Relaxed structures from a DFT study of Se on F's site in MgF2 (P42/mnm)

They can include metastable forms and reference structures, such as a clean host or a free molecule. Learned potentials proposed many of the starting structures, and made any amorphous part.

A periodic cell (F51Mg26Se, charge -1), relaxed in r2SCAN with forces of up to 0.45 eV/Å left:
78
Lattice="9.2388 0 -3.0447 0 4.6194 -9.1341 4.6194 9.2388 0" pbc="T T T"
Mg 6.925 6.905 -10.662
F 7.977 5.233 -10.554
F 8.334 10.11 -10.647
Mg 11.462 11.447 -10.599
F 10.141 12.941 -10.639
F 10.45 8.669 -10.442
Mg 9.235 4.622 -9.179
F 7.913 7.793 -9.156
Mg 4.616 4.655 -9.131
F 5.95 6.104 -9.106
F 10.651 6.052 -9.073
F 3.404 7.845 -9.121
Mg 4.666 9.278 -9.123
Mg 9.236 9.285 -9.096
F 6.044 10.651 -9.141
F 12.505 12.348 -9.102
F 7.86 12.46 -9.133
F 10.541 10.761 -9.011
F 5.59 3.787 -7.607
F 8.275 5.485 -7.646
F 3.731 5.55 -7.584
Mg 6.942 6.939 -7.62
F 5.614 8.395 -7.585
F 10.205 8.396 -7.602
F 3.705 10.106 -7.571
F 8.278 10.12 -7.587
F 12.941 10.115 -7.585
Mg 6.934 11.565 -7.623
Mg 11.576 11.574 -7.567
F 5.449 12.842 -7.613
Mg 2.438 7.063 -7.523
F 10.537 6.138 -6.189
F 3.242 3.233 -6.132
Mg 4.638 4.642 -6.094
Mg 9.247 4.653 -6.143
F 6.028 6.057 -6.084
F 7.894 7.808 -6.101
Mg 9.267 9.239 -6.086
F 6.04 10.658 -6.096
F 10.57 10.714 -6.104
F 7.926 3.168 -6.046
F 3.368 7.815 -6
Mg 4.679 9.263 -6.05
F 10.469 4.052 -4.791
F 12.606 9.84 -4.682
Mg 2.339 2.325 -4.611
Mg 6.939 2.279 -4.554
F 0.942 3.736 -4.612
F 5.56 3.724 -4.63
F 3.724 5.51 -4.562
F 8.343 5.482 -4.582
Mg 11.471 6.811 -4.603
Mg 2.343 6.948 -4.562
Mg 6.984 6.912 -4.567
F 10.151 8.311 -4.568
F 8.331 10.121 -4.587
F 5.605 8.351 -4.545
F 3.361 3.196 -3.166
F 1.429 1.426 -3.134
F 5.971 1.419 -3.051
Se 10.079 1.794 -3.058
Mg 9.337 4.432 -3.051
Mg 4.705 4.62 -3.066
F 6.055 6.023 -3.062
Mg 13.616 8.961 -3.057
F 7.598 3.389 -3.041
F 10.538 6.006 -3.036
F 12.364 7.592 -3.036
F 3.274 7.728 -3.045
F 7.866 7.831 -3.04
Mg 4.641 9.228 -3.011
Mg 9.254 9.224 -3.049
F 3.742 0.922 -1.553
Mg 2.459 2.443 -1.627
F 3.712 5.481 -1.553
F 5.554 3.733 -1.498
Mg 6.97 6.911 -1.535
F 5.477 8.21 -1.53

A periodic cell (F51Mg26Se, charge +1, atomic moments summing to 1.4 μB), relaxed in r2SCAN:
78
Lattice="9.2388 0 -3.0447 0 4.6194 -9.1341 4.6194 9.2388 0" pbc="T T T"
Mg 6.891 6.908 -10.657
F 10.139 12.939 -10.651
F 8.137 5.356 -10.643
F 10.244 8.386 -10.639
F 8.299 10.112 -10.633
Mg 11.428 11.419 -10.595
F 10.681 6.079 -9.219
F 7.866 7.789 -9.168
Mg 4.657 4.647 -9.134
Mg 9.227 4.606 -9.143
Se 1.174 6.026 -9.128
F 5.984 6.075 -9.121
F 3.384 7.913 -9.14
Mg 9.213 9.209 -9.108
Mg 4.704 9.324 -9.133
F 10.588 10.607 -9.057
F 6.034 10.703 -9.139
F 12.448 12.389 -9.149
F 7.838 12.532 -9.141
F 5.557 3.741 -7.618
F 8.303 5.498 -7.636
F 3.752 5.613 -7.61
Mg 6.941 6.939 -7.612
Mg 11.539 6.916 -7.582
F 10.142 8.307 -7.605
F 5.566 8.378 -7.59
F 3.665 10.067 -7.569
F 8.297 10.133 -7.617
F 12.996 10.19 -7.564
Mg 11.556 11.548 -7.593
Mg 6.966 11.588 -7.625
F 5.445 12.886 -7.634
Mg 2.642 7.23 -7.454
F 7.871 3.164 -6.056
F 3.243 3.26 -6.126
Mg 4.655 4.64 -6.096
Mg 9.202 4.587 -6.116
F 10.586 5.973 -6.145
F 6.019 6.067 -6.089
F 7.87 7.827 -6.1
Mg 9.237 9.239 -6.095
F 6.045 10.693 -6.119
F 10.591 10.661 -6.104
Mg 4.705 9.316 -6.036
F 3.336 7.931 -5.88
Mg 2.321 2.318 -4.614
Mg 6.889 2.278 -4.579
F 0.917 3.71 -4.591
F 5.617 3.773 -4.588
F 10.245 3.766 -4.583
F 8.3 5.487 -4.582
F 3.738 5.57 -4.603
Mg 11.428 6.798 -4.609
Mg 6.961 6.957 -4.577
F 10.141 8.307 -4.574
F 12.763 9.976 -4.577
F 8.316 10.139 -4.573
F 5.621 8.411 -4.524
F 3.352 3.304 -3.256
F 5.974 1.418 -3.051
Mg 4.702 4.712 -3.1
Mg 9.242 9.228 -3.057
F 1.459 1.482 -2.964
F 7.911 3.115 -3.046
Mg 9.181 4.608 -3.044
F 10.516 5.968 -3.036
F 6.053 6.081 -3.046
F 12.302 7.51 -3.036
F 3.215 7.772 -3.004
F 7.866 7.845 -3.028
Mg 13.469 8.867 -3.044
Mg 4.621 9.234 -3.029
Mg 2.639 2.607 -1.687
F 5.57 3.76 -1.559
F 3.669 5.452 -1.561
F 3.753 0.984 -1.532
Mg 6.961 6.959 -1.523
F 5.453 8.268 -1.498

A periodic cell (F51Mg26Se, charge +3), relaxed in r2SCAN with forces of up to 0.30 eV/Å left:
78
Lattice="9.2388 0 -3.0447 0 4.6194 -9.1341 4.6194 9.2388 0" pbc="T T T"
F 10.144 12.96 -10.754
F 8.322 5.478 -10.701
Mg 6.873 6.851 -10.7
F 8.183 10.128 -10.746
Mg 11.464 11.584 -10.731
F 10.089 8.477 -10.56
Mg 4.628 4.542 -9.259
F 3.195 7.675 -9.298
Mg 9.183 4.53 -9.176
F 5.95 5.965 -9.175
F 7.796 7.723 -9.165
Mg 11.563 9.051 -9.207
Mg 4.637 9.22 -9.176
Mg 8.815 9.306 -9.163
F 10.506 10.643 -9.176
F 7.878 12.392 -9.19
F 12.418 12.374 -9.209
F 5.968 10.66 -9.142
F 10.29 8.359 -7.868
Se 2.224 6.712 -7.829
F 12.796 10.041 -7.822
F 0.933 3.776 -7.692
F 5.507 3.752 -7.66
F 8.302 5.431 -7.666
F 3.587 5.469 -7.722
Mg 6.913 6.812 -7.651
F 5.546 8.286 -7.7
Mg 6.93 11.606 -7.667
F 8.261 10.128 -7.566
Mg 11.527 11.635 -7.601
F 3.509 9.874 -7.495
F 3.251 3.242 -6.179
F 1.445 5.956 -6.152
F 7.848 7.797 -6.181
F 10.654 10.598 -6.16
F 5.994 10.725 -6.177
F 7.878 3.14 -6.112
Mg 9.24 4.542 -6.129
F 5.956 6.042 -6.11
F 10.596 5.964 -6.104
Mg 5.018 9.12 -6.056
Mg 9.249 9.205 -6.111
Mg 4.697 4.546 -6.049
F 3.592 7.76 -5.666
Mg 2.347 2.336 -4.675
F 8.302 5.461 -4.653
Mg 6.937 2.255 -4.576
F 0.94 3.725 -4.639
F 5.612 3.678 -4.574
F 3.711 5.373 -4.572
Mg 11.491 6.837 -4.58
Mg 6.974 6.888 -4.589
F 10.147 8.286 -4.62
F 8.295 10.119 -4.641
F 12.977 10.134 -4.553
F 10.144 3.618 -4.531
Mg 2.41 6.742 -4.459
F 5.731 8.416 -4.453
F 1.3 1.467 -3.179
F 3.285 3.184 -3.168
F 5.984 1.352 -3.088
Mg 4.68 4.572 -3.051
Mg 9.13 4.628 -3.113
F 5.96 6.054 -3.077
F 12.464 7.67 -3.074
F 7.888 7.768 -3.074
Mg 13.702 9.101 -3.07
Mg 4.595 9.229 -3.063
Mg 9.19 9.219 -3.128
F 7.864 3.143 -3.031
F 10.59 5.95 -3.037
F 3.227 7.792 -2.994
Mg 2.331 2.321 -1.791
F 3.579 0.84 -1.558
Mg 6.864 6.976 -1.584
F 5.533 3.672 -1.522
F 3.652 5.421 -1.527
F 5.587 8.464 -1.486

A periodic cell (F51Mg26Se, charge +2, atomic moments summing to 0.8 μB), relaxed in r2SCAN with forces of up to 0.36 eV/Å left:
78
Lattice="9.2388 0 -3.0447 0 4.6194 -9.1341 4.6194 9.2388 0" pbc="T T T"
F 8.068 10.173 -10.782
F 8.301 5.472 -10.692
Mg 6.893 6.871 -10.697
Mg 11.489 11.591 -10.726
F 10.15 12.95 -10.732
F 9.924 8.714 -10.513
Mg 11.451 8.949 -9.361
F 3.203 7.68 -9.337
Mg 4.657 4.539 -9.193
Mg 9.183 4.541 -9.156
F 6.025 5.943 -9.204
F 10.57 5.962 -9.174
Mg 4.621 9.19 -9.177
Mg 8.735 9.397 -9.177
F 12.477 12.348 -9.212
F 7.876 12.374 -9.182
F 7.768 7.77 -9.143
F 5.952 10.657 -9.124
F 10.561 10.665 -9.144
Se 2.059 6.652 -7.982
F 10.282 8.375 -7.846
F 12.833 10.009 -7.807
F 0.906 3.745 -7.671
F 5.547 8.289 -7.691
F 5.619 3.654 -7.645
F 3.953 5.394 -7.634
F 8.292 5.424 -7.64
Mg 6.898 6.805 -7.643
Mg 6.921 11.621 -7.643
Mg 11.595 11.563 -7.605
F 3.498 9.867 -7.514
F 8.256 10.152 -7.535
F 7.866 7.8 -6.178
F 5.986 10.703 -6.163
F 7.913 3.114 -6.101
F 3.262 3.207 -6.149
Mg 4.715 4.545 -6.092
Mg 9.243 4.547 -6.118
F 6.026 6.023 -6.065
F 10.599 5.973 -6.113
Mg 4.953 9.119 -6.063
Mg 9.272 9.194 -6.12
F 10.686 10.572 -6.136
F 3.537 7.753 -5.738
Mg 2.348 2.316 -4.663
Mg 6.939 2.26 -4.578
F 0.941 3.709 -4.62
F 5.612 3.68 -4.575
F 3.704 5.365 -4.584
F 8.311 5.476 -4.637
Mg 6.979 6.903 -4.585
Mg 11.512 6.852 -4.594
F 10.158 8.287 -4.609
F 8.312 10.108 -4.632
F 12.968 10.128 -4.557
F 10.151 3.644 -4.548
Mg 2.378 6.724 -4.527
F 5.709 8.406 -4.476
F 1.308 1.445 -3.166
F 3.28 3.167 -3.15
F 5.995 1.359 -3.084
Mg 4.666 4.579 -3.068
Mg 9.137 4.648 -3.094
F 10.594 5.995 -3.056
F 5.919 6.089 -3.085
F 12.479 7.705 -3.08
F 7.872 7.793 -3.074
Mg 13.734 9.148 -3.052
Mg 4.577 9.223 -3.078
Mg 9.206 9.218 -3.105
F 7.863 3.154 -3.043
F 3.226 7.775 -3.03
Mg 2.323 2.294 -1.76
F 3.608 0.827 -1.56
Mg 6.824 7.012 -1.582
F 5.538 3.685 -1.54
F 3.66 5.431 -1.529
F 5.567 8.477 -1.492

A periodic cell (F51Mg26Se, charge +5), relaxed in r2SCAN with forces of up to 0.48 eV/Å left:
78
Lattice="9.2388 0 -3.0447 0 4.6194 -9.1341 4.6194 9.2388 0" pbc="T T T"
F 8.256 10.096 -10.754
F 10.152 12.974 -10.785
F 8.34 5.462 -10.7
Mg 6.872 6.865 -10.692
Mg 11.411 11.566 -10.724
F 10.34 8.242 -10.49
Mg 4.689 4.568 -9.289
Mg 9.117 4.466 -9.163
F 5.953 6.005 -9.157
F 7.853 7.725 -9.171
Mg 4.73 9.342 -9.164
F 10.446 10.635 -9.17
F 12.407 12.296 -9.196
F 7.962 12.416 -9.233
F 10.653 5.957 -9.105
Mg 11.58 9.155 -9.119
Mg 8.76 9.357 -9.105
F 6.052 10.739 -9.118
F 3 7.503 -8.984
F 12.827 9.887 -7.878
F 1.076 3.999 -7.753
F 10.376 8.325 -7.84
F 5.505 3.79 -7.665
F 3.475 5.435 -7.684
F 8.291 5.417 -7.669
Se 2.064 6.542 -7.724
Mg 6.942 6.834 -7.653
F 5.584 8.347 -7.704
Mg 7.03 11.729 -7.686
Mg 11.486 11.66 -7.572
F 3.545 9.866 -7.451
F 8.264 10.167 -7.504
F 3.141 7.4 -6.543
F 3.31 3.32 -6.16
F 7.846 7.83 -6.177
F 10.662 10.593 -6.166
F 5.992 10.962 -6.227
F 7.881 3.105 -6.111
Mg 9.199 4.516 -6.121
F 5.951 6.063 -6.149
Mg 9.256 9.218 -6.061
Mg 5.174 9.331 -6.134
Mg 4.794 4.536 -5.992
F 10.552 5.911 -5.986
Mg 2.392 2.417 -4.686
F 8.254 5.448 -4.67
Mg 6.949 2.234 -4.558
F 0.955 3.775 -4.629
F 3.753 5.499 -4.606
Mg 6.949 6.894 -4.612
F 5.532 8.294 -4.609
F 10.162 8.287 -4.59
F 12.97 10.097 -4.585
F 8.287 10.161 -4.638
F 10.142 3.569 -4.513
F 5.649 3.692 -4.514
Mg 11.477 6.819 -4.523
Mg 2.294 6.668 -4.327
F 1.332 1.427 -3.255
F 3.281 3.259 -3.166
Mg 9.097 4.626 -3.169
F 5.989 1.362 -3.072
F 5.984 6.07 -3.053
F 7.842 7.831 -3.121
Mg 13.638 9.054 -3.11
Mg 4.625 9.179 -3.071
Mg 9.181 9.251 -3.131
F 7.911 3.11 -3.005
Mg 4.699 4.614 -3.03
F 10.586 5.879 -2.992
F 12.49 7.588 -3.024
F 3.219 7.747 -3.021
Mg 2.325 2.328 -1.853
Mg 6.924 7 -1.604
F 3.585 0.902 -1.522
F 5.516 3.686 -1.477
F 3.637 5.394 -1.483
F 5.599 8.457 -1.486

A periodic cell (F51Mg26Se, charge +4, atomic moments summing to 0.8 μB), relaxed in r2SCAN with forces of up to 0.31 eV/Å left:
78
Lattice="9.2388 0 -3.0447 0 4.6194 -9.1341 4.6194 9.2388 0" pbc="T T T"
F 10.146 12.972 -10.775
F 8.353 5.478 -10.711
Mg 6.874 6.854 -10.694
F 8.237 10.107 -10.74
Mg 11.434 11.576 -10.738
F 10.261 8.396 -10.499
Mg 4.658 4.546 -9.272
Mg 9.155 4.498 -9.171
F 5.958 5.97 -9.169
F 7.832 7.709 -9.173
Mg 4.66 9.272 -9.164
F 10.463 10.686 -9.155
F 12.409 12.349 -9.212
F 7.909 12.406 -9.195
F 3.087 7.606 -9.136
Mg 11.572 9.177 -9.083
Mg 8.806 9.308 -9.13
F 5.993 10.692 -9.141
Se 2.13 6.62 -7.797
F 10.3 8.381 -7.831
F 12.805 10.011 -7.814
F 5.505 3.792 -7.651
F 0.994 3.864 -7.713
F 8.301 5.42 -7.671
F 3.521 5.487 -7.699
Mg 6.929 6.815 -7.652
F 5.557 8.293 -7.727
Mg 6.957 11.635 -7.67
Mg 11.521 11.688 -7.57
F 3.503 9.885 -7.468
F 8.257 10.139 -7.545
F 3.267 3.272 -6.178
F 7.842 7.81 -6.178
F 10.658 10.619 -6.161
F 5.981 10.764 -6.198
F 7.901 3.14 -6.095
Mg 9.247 4.548 -6.132
F 1.453 5.982 -6.13
F 10.604 5.963 -6.103
F 5.954 6.05 -6.122
Mg 5.032 9.144 -6.107
Mg 9.25 9.216 -6.094
Mg 4.74 4.533 -6.007
F 3.449 7.679 -5.933
Mg 2.354 2.349 -4.697
F 8.304 5.465 -4.662
Mg 6.958 2.248 -4.564
F 0.947 3.735 -4.647
F 3.749 5.421 -4.574
Mg 11.483 6.827 -4.575
Mg 6.968 6.888 -4.597
F 10.161 8.29 -4.617
F 8.294 10.133 -4.64
F 12.987 10.121 -4.559
F 10.163 3.604 -4.524
F 5.651 3.686 -4.542
F 5.631 8.35 -4.508
Mg 2.418 6.754 -4.436
F 1.334 1.453 -3.198
F 3.298 3.212 -3.198
F 5.996 1.357 -3.082
Mg 9.129 4.629 -3.136
F 5.988 6.048 -3.056
F 12.473 7.619 -3.064
F 7.874 7.795 -3.091
Mg 13.666 9.055 -3.092
Mg 4.627 9.225 -3.058
Mg 9.191 9.234 -3.136
F 7.903 3.13 -3.008
Mg 4.699 4.586 -3.042
F 10.584 5.926 -3.03
F 3.243 7.789 -3.011
Mg 2.36 2.35 -1.83
Mg 6.903 6.981 -1.587
F 3.588 0.876 -1.535
F 5.506 3.662 -1.495
F 3.632 5.389 -1.514
F 5.604 8.462 -1.482

A periodic cell (F51Mg26Se, charge +2, atomic moments summing to 0.7 μB), relaxed in r2SCAN:
78
Lattice="9.2388 0 -3.0447 0 4.6194 -9.1341 4.6194 9.2388 0" pbc="T T T"
F 10.386 13.104 -10.8
F 10.21 8.275 -10.685
F 8.16 5.517 -10.594
Mg 6.933 7.101 -10.566
F 8.332 10.008 -10.623
Mg 11.532 11.381 -10.623
F 7.994 12.393 -9.186
F 12.499 12.43 -9.205
Se 0.999 4.655 -9.139
Mg 4.704 4.66 -9.137
Mg 9.192 4.696 -9.058
F 5.996 6.121 -9.128
F 10.6 6.14 -9.125
F 3.209 7.744 -9.137
F 7.921 7.815 -9.07
Mg 9.316 9.169 -9.104
Mg 4.636 9.258 -9.124
F 10.595 10.654 -9.117
F 6.002 10.756 -9.132
F 12.94 10.167 -7.667
F 5.602 3.78 -7.638
F 3.694 5.517 -7.627
F 8.287 5.524 -7.565
Mg 6.961 6.963 -7.562
F 5.595 8.378 -7.63
F 10.256 8.37 -7.553
F 3.667 10.015 -7.591
F 8.364 10.073 -7.617
Mg 7.078 11.493 -7.604
Mg 11.564 11.576 -7.643
Mg 2.463 7.025 -7.475
F 1.221 3.908 -7.319
F 3.369 3.153 -6.097
F 7.896 3.216 -6.15
Mg 9.25 4.612 -6.085
Mg 4.644 4.651 -6.103
F 10.595 6.039 -6.093
F 5.994 6.09 -6.084
Mg 4.704 9.254 -6.085
Mg 9.303 9.262 -6.078
F 6.039 10.691 -6.134
F 10.617 10.726 -6.094
F 3.331 7.845 -5.988
F 7.951 7.815 -6.031
Mg 6.923 2.482 -4.656
Mg 2.323 2.35 -4.623
F 0.952 3.771 -4.572
F 5.59 3.828 -4.57
F 8.293 5.44 -4.559
F 3.688 5.524 -4.584
Mg 11.52 6.765 -4.582
Mg 6.951 6.918 -4.566
F 5.616 8.396 -4.558
F 8.321 10.116 -4.576
F 12.785 10.143 -4.649
F 10.186 3.672 -4.547
Mg 2.346 6.939 -4.524
F 10.418 8.486 -4.408
F 1.383 1.51 -3.059
F 3.334 3.21 -3.143
Mg 4.638 4.679 -3.075
F 8.001 7.704 -3.056
Mg 4.581 9.307 -3.129
Mg 9.12 9.256 -3.055
Mg 12.039 9.305 -3.058
F 6.051 1.447 -3.043
F 7.869 3.154 -3.043
Mg 9.233 4.566 -3.044
F 10.554 5.984 -3.034
F 6.011 6.075 -3.022
F 12.475 7.508 -3.035
F 3.294 7.786 -2.961
F 5.873 8.532 -1.831
Mg 2.439 2.426 -1.653
F 3.707 0.902 -1.52
F 5.555 3.796 -1.526
F 3.645 5.397 -1.53
Mg 7.049 6.827 -1.547

A periodic cell (F51Mg26Se, charge +1, atomic moments summing to 1.4 μB), relaxed in r2SCAN with forces of up to 0.11 eV/Å left:
78
Lattice="9.2388 0 -3.0447 0 4.6194 -9.1341 4.6194 9.2388 0" pbc="T T T"
F 10.193 8.285 -10.661
F 8.335 10.069 -10.651
F 10.24 12.973 -10.683
Mg 11.531 11.439 -10.624
Mg 6.883 7.063 -10.547
F 8.12 5.543 -10.414
Se 1.148 5.413 -9.151
F 12.479 12.414 -9.161
F 7.898 12.462 -9.164
Mg 4.675 4.637 -9.137
Mg 9.267 4.605 -9.088
F 5.961 6.113 -9.093
F 10.666 6.065 -9.143
F 3.248 7.83 -9.136
F 7.846 7.875 -9.078
Mg 9.265 9.212 -9.111
Mg 4.654 9.27 -9.118
F 6.049 10.647 -9.137
F 10.628 10.612 -9.119
F 5.576 3.741 -7.635
F 8.346 5.529 -7.596
F 3.759 5.564 -7.599
Mg 6.957 6.932 -7.568
F 5.553 8.336 -7.603
F 10.184 8.333 -7.587
F 3.703 10.086 -7.594
F 8.347 10.13 -7.617
F 12.987 10.165 -7.62
Mg 6.988 11.538 -7.616
Mg 11.569 11.546 -7.636
Mg 2.498 7.061 -7.484
F 0.999 3.659 -7.426
F 3.309 3.197 -6.1
F 7.845 3.254 -6.137
Mg 4.648 4.63 -6.102
Mg 9.254 4.6 -6.094
F 6.045 6.023 -6.073
F 10.633 5.989 -6.098
F 7.901 7.824 -6.056
Mg 4.696 9.265 -6.071
Mg 9.261 9.252 -6.091
F 6.089 10.618 -6.094
F 10.571 10.722 -6.126
F 3.294 7.893 -5.978
F 12.742 10.154 -4.811
Mg 6.882 2.435 -4.675
Mg 2.347 2.313 -4.611
F 10.192 3.661 -4.555
F 8.335 5.457 -4.557
F 3.721 5.557 -4.599
Mg 11.518 6.828 -4.588
Mg 6.969 6.91 -4.561
F 5.606 8.34 -4.578
F 10.243 8.356 -4.552
F 0.946 3.702 -4.545
F 5.546 3.77 -4.548
Mg 2.32 6.932 -4.538
F 8.383 10.148 -4.54
F 3.297 3.274 -3.155
F 6.204 1.279 -3.051
Mg 4.624 4.711 -3.072
F 6.066 6.002 -3.053
Mg 4.656 9.22 -3.091
Mg 9.228 9.188 -3.058
Mg 7.928 0.262 -3.042
F 1.461 1.429 -3.042
F 7.871 3.109 -3.041
Mg 9.244 4.569 -3.041
F 10.606 5.968 -3.038
F 12.414 7.672 -3.041
F 3.249 7.784 -3.014
F 7.937 7.759 -3.048
Mg 2.5 2.437 -1.651
F 5.628 8.272 -1.714
F 3.824 0.964 -1.573
F 5.503 3.745 -1.555
F 3.685 5.478 -1.515
Mg 6.977 6.887 -1.531

A periodic cell (F127Mg64Se, charge +1, atomic moments summing to 1.4 μB), relaxed in r2SCAN:
192
Lattice="-9.2388 -9.2388 0 9.2388 -9.2388 0 0 -9.2388 12.1788" pbc="T T T"
Se 1.204 -17.115 0.012
F -1.323 -15.346 0.005
Mg -0.005 -13.834 0.005
F -3.229 -12.46 0.004
F 1.399 -12.467 0.003
F 5.943 -12.495 0.005
F -1.403 -10.656 0.004
F 3.23 -10.694 0.005
F -6.086 -10.57 0.005
Mg 8.861 -9.61 0.001
Mg 4.592 -9.271 0.004
Mg -4.603 -9.232 0.005
Mg -0.007 -9.249 0.004
F 5.988 -7.854 0.004
F -3.236 -7.818 0.004
F 1.388 -7.849 0.004
F -5.919 -5.96 0.002
F -1.43 -6.021 0.005
F 3.222 -6.032 0.004
Mg -4.595 -4.598 0.003
Mg -0.023 -4.642 0.005
Mg 4.61 -4.623 0.004
F 1.367 -3.22 0.005
F -1.597 -1.67 0.004
F -1.068 -17.722 1.538
Mg -2.353 -16.197 1.534
F -3.698 -14.765 1.51
F 1.004 -14.717 1.538
F -0.923 -12.981 1.527
F -5.537 -12.94 1.51
Mg -6.948 -11.568 1.529
Mg -2.319 -11.553 1.523
Mg 2.301 -11.561 1.536
F -8.442 -10.243 1.52
F 0.904 -10.165 1.523
F 5.509 -10.182 1.535
F -3.729 -10.144 1.524
F 3.693 -8.355 1.523
F -0.927 -8.342 1.522
F -5.495 -8.249 1.536
Mg -2.31 -6.931 1.538
Mg 2.301 -6.941 1.518
F 0.908 -5.531 1.521
F -0.954 -3.753 1.541
F 3.68 -13.009 1.573
Mg 6.838 -11.645 1.592
F -3.739 -5.531 1.573
Mg 2.606 -15.887 1.704
F 1.438 -17.027 2.979
F -1.371 -15.307 3.014
Mg -4.625 -13.859 3.031
F -7.851 -12.465 3.048
F -3.229 -12.458 3.033
F -1.404 -10.65 3.037
F -6.052 -10.612 3.02
Mg -0.007 -9.246 3.043
F 1.387 -7.845 3.032
F 3.224 -6.026 3.025
Mg -0.013 -18.489 3.06
F -3.254 -17.079 3.059
Mg -0.015 -13.863 3.067
Mg 4.659 -13.819 3.137
F 1.39 -12.47 3.062
F 6.003 -12.459 3.12
F 3.217 -10.666 3.051
F 7.825 -10.677 3.055
Mg 4.602 -9.255 3.055
Mg -4.618 -9.248 3.064
F -3.236 -7.834 3.059
F -1.403 -6.031 3.057
Mg -0.003 -4.634 3.054
F 3.3 -15.194 3.277
F -3.699 -14.765 4.539
F -5.535 -12.943 4.541
Mg 2.306 -6.936 4.537
F 0.914 -19.37 4.565
F -0.903 -17.572 4.565
F 3.688 -17.58 4.575
Mg -2.315 -16.178 4.566
Mg 2.281 -16.197 4.649
F 0.9 -14.788 4.575
F 5.567 -14.749 4.627
F -0.925 -12.966 4.572
F 8.322 -12.957 4.575
F 3.719 -12.922 4.627
Mg -2.316 -11.554 4.556
Mg 2.302 -11.55 4.587
Mg -6.936 -11.549 4.563
Mg 6.94 -11.541 4.613
F -3.716 -10.153 4.57
F 0.905 -10.157 4.562
F 5.529 -10.154 4.576
F -0.922 -8.342 4.562
F 3.691 -8.346 4.568
Mg -2.305 -6.934 4.586
F 0.911 -5.535 4.566
F 1.386 -21.696 6.084
F -1.396 -19.88 6.116
F 3.205 -19.872 6.078
Mg -0.009 -18.485 6.109
Mg 4.613 -18.484 6.099
F -3.229 -17.086 6.087
F 1.382 -17.092 6.131
F 6.014 -17.086 6.1
F -6.018 -15.267 6.05
F -1.389 -15.279 6.077
F 3.217 -15.267 6.136
Mg -4.619 -13.858 6.053
Mg -0.006 -13.868 6.101
Mg 4.618 -13.859 6.134
F -3.22 -12.453 6.069
F 1.385 -12.46 6.103
F 6.017 -12.455 6.118
F -1.393 -10.641 6.072
F 3.205 -10.636 6.109
Mg -0.007 -9.246 6.078
Mg 4.611 -9.247 6.089
F 1.382 -7.851 6.055
F -1.386 -6.039 6.109
Mg -0.004 -4.627 6.087
Mg -6.957 -16.195 7.536
F -0.925 -22.205 7.616
Mg -2.317 -20.794 7.632
Mg 2.303 -20.787 7.6
F -3.718 -19.394 7.618
F 0.903 -19.396 7.626
F -5.553 -17.582 7.614
F -0.925 -17.582 7.625
F 3.693 -17.583 7.62
Mg -2.308 -16.174 7.601
Mg 2.305 -16.176 7.649
Mg 6.927 -16.176 7.62
F -8.336 -14.786 7.613
F 0.908 -14.778 7.62
F 5.541 -14.767 7.646
F -3.671 -14.748 7.559
F -0.919 -12.958 7.612
F -5.519 -12.92 7.559
F 3.703 -12.944 7.647
Mg 2.302 -11.551 7.624
Mg -2.298 -11.54 7.575
F -3.709 -10.152 7.612
F 0.915 -10.131 7.622
F -0.901 -8.332 7.622
F -5.94 -15.194 8.911
Mg -0.014 -23.1 9.121
F 1.392 -21.709 9.126
F 3.217 -19.902 9.134
Mg -4.62 -18.489 9.125
Mg -0.009 -18.485 9.145
Mg 4.604 -18.492 9.134
F -3.239 -17.072 9.128
F 5.986 -17.077 9.127
F -1.405 -15.272 9.13
Mg -0.005 -13.875 9.133
Mg -4.579 -13.818 9.05
F -3.236 -12.458 9.066
F 1.387 -12.467 9.139
F -1.413 -10.676 9.133
Mg -0.012 -9.25 9.128
F -3.229 -21.699 9.155
F -1.405 -19.89 9.151
F 1.387 -17.085 9.154
F -7.8 -17.027 9.207
F 3.223 -15.266 9.162
F 7.869 -15.306 9.173
Mg 4.614 -13.861 9.155
F 3.185 -10.614 9.168
Mg -6.637 -15.891 10.482
F 3.683 -22.244 10.614
F 8.171 -17.72 10.648
Mg -2.31 -16.17 10.649
F -3.737 -14.768 10.614
F -0.955 -12.994 10.647
Mg -2.401 -11.647 10.594
F 1.003 -23.96 10.651
F -0.922 -22.221 10.662
Mg -2.32 -20.793 10.665
Mg 2.302 -20.798 10.65
F -3.73 -19.384 10.665
F 0.903 -19.403 10.664
F 5.51 -19.421 10.653
F -0.929 -17.582 10.666
F 3.693 -17.593 10.665
F -5.5 -17.49 10.653
Mg 2.301 -16.18 10.669
Mg 6.887 -16.196 10.654
F 0.907 -14.771 10.666
F 5.541 -14.765 10.677
F 3.702 -12.941 10.677
Mg 2.291 -11.57 10.66
F 0.797 -10.244 10.667
